DFT results

At the DFT (LDA) level, CrB-type NiB shows a formation energy from the elements of -0.30 eV per atom. Experiment gives it a formation enthalpy of -46 kJ/mol (quoted from thermochemical reference data).
At the PET-OMat-S+D3(BJ) (machine-learned potential) level, orthorhombic Al2InP2Sb (Imm2) shows a bulk elastic modulus of 67 GPa.